Calculated properties

Q: What does DFT-r2SCAN give for monoclinic Cr4CP3 [C2] (at 4 GPa)?
A: The density of states within about 0.4 eV of the Fermi level is 0.601 states/eV per atom.

Task: estimate the optB86b-vdW result for CrFe2Co [I-4m2].
Answer: calculated band gap 0.00 eV

Task: estimate the BEEF-vdW result for monoclinic ZnCdSn4O6 [Pm].
Answer: calculated band gap 0.52 eV

Q: What does HSE06+D3(BJ) give for hexagonal InTe2 [P63/mmc]?
A: The density of states within about 0.2 eV of the Fermi level is 0.402 states/eV per atom and the energy relative to the Cmcm structure is 157.0 meV/atom.

Q: What does DFT-HSE06 give for rhombohedral Ca4P2ClI [R-3m]?
A: The calculated smallest direct gap is 2.720 eV.

Task: estimate the DFT-PBEsol result for orthorhombic Ca3GeO [Imma] (-1% uniaxial strain parallel to [100]).
Answer: energy relative to the unstrained cell 0.798 meV/atom and uniaxial stress, positive in tension -1.254 GPa

Task: estimate the PET-OMat-S (machine-learned potential) result for monoclinic Zn4TeSSe2 [Cm].
Answer: shear modulus (Hill average) 25.45 GPa, Young's modulus (Hill average) 65.84 GPa, highest zone-centre vibration of the computed cell 279.6 cm⁻¹, energy relative to the Pm order with 62% unlike pairs -6.615 meV/atom, Poisson's ratio (Hill average) 0.294 and longitudinal speed of sound in a polycrystal 4.183 km/s

Task: estimate the DFT-HSE06 result for Rb3MnCl5 [I4/mcm] (on the lattice of Cs3MnCl5).
Answer: calculated band gap 5.11 eV

Q: What does PBEsol+DMFT give for cubic ScNi4Zn [F-43m] (-0.75% equibiaxial strain in (001))?
A: The largest lasting moment of a d shell in the paramagnet is 0.098 μB, the largest instantaneous moment of a d shell is 0.991 μB and the mass enhancement of the quasiparticles is 1.494.

Q: What does DFT-r2SCAN give for rhombohedral CaSn2Bi2 [R-3m] (-3% equibiaxial strain in (10-10))?
A: The volume is 31.3 Å³ per atom.

Task: estimate the rVV10 result for C7H3F2N [P21/m].
Answer: lowest optical phonon at the zone centre (negative if imaginary) 39.81 cm⁻¹

Task: estimate the DFT-PBEsol result for tetragonal Mn3FeNi4 [I4/mmm].
Answer: formation energy 0.07 eV per atom

Q: What does HSE06+D3 give for monoclinic Sc6S2Se2Te5 [C2/m] (at 1.5 GPa)?
A: The volume is 26.0 Å³ per atom.

Task: estimate the DFT-PBEsol result for Be5Fe [F-43m] (spins ferromagnetic).
Answer: density of states within about 0.4 eV of the Fermi level 0.555 states/eV per atom, spin polarisation near the Fermi level -49.88 % and largest spin moment on one atom 1.281 μB

Task: estimate the DFT-r2SCAN result for KAgHgS2 [C2/m] (+3% biaxial strain in the (010) plane).
Answer: energy relative to the unstrained cell 4.345 meV/atom and mean in-plane stress, positive in tension 0.841 GPa

Q: What does rev-vdW-DF2 give for trigonal HfZrNb2N4 [P3m1]?
A: The density is 7.630 g/cm³, the mean distance to the nearest neighbour is 2.104 Å, the lattice constant a is 3.173 Å, the lattice constant c is 12.77 Å and the mean distance from the Nb site to its 3 nearest neighbours is 2.070 Å.

Task: estimate the DFT (LDA) result for NiAlCl6 [C2/m].
Answer: density of states within about 0.4 eV of the Fermi level 0.378 states/eV per atom, spin polarisation near the Fermi level 58.19 % and largest spin moment on one atom 0.621 μB

Q: What does BEEF-vdW give for trigonal VSn4Se10 [P-3m1]?
A: The magnetic moment is 0.08 μB per atom.

Q: What does SevenNet-l3i5 (machine-learned potential) give for monoclinic Ba2SrCaSe3S [C2/m] (C2/m ordered phase, 50% dissimilar pairs)?
A: The bulk modulus is 40 GPa.

Q: What does DFT-PBEsol give for hexagonal NaGaAsH [P63mc] (remark: without LO-TO splitting)?
A: The highest zone-center phonon is 1619 cm⁻¹.

Q: What does DFT-r2SCAN give for Cu2SO3 [P21/c] (-1.6% biaxial strain in the (010) plane) (remark: doubtful)?
A: The hole mass (harmonic mean over directions) is 5.242 m_e.

Q: What does DFT-PBEsol give for rhombohedral LaHgSbS [R-3m] (-2.4% equibiaxial strain in (0001))?
A: The energy relative to the unstrained cell is 12.99 meV/atom and the mean in-plane stress, positive in tension is -3.112 GPa.

Q: What does DFT-PBEsol give for Ag2HgSnSe4 [Pmn21] (+1% uniaxial strain along [001])?
A: The volume is 27.4 Å³ per atom.
Measurements on unstrained Ag2HgSnSe4 (Pmn21) find a volume of 27.13 Å³/atom (diffraction).

Task: estimate the DFT-r2SCAN result for VPd5Si [P4/mmm].
Answer: density 9.760 g/cm³, mean distance to the nearest neighbour 2.527 Å, lattice constant a 3.909 Å, lattice constant c 6.804 Å and mean distance from the V site to its 12 nearest neighbours 2.764 Å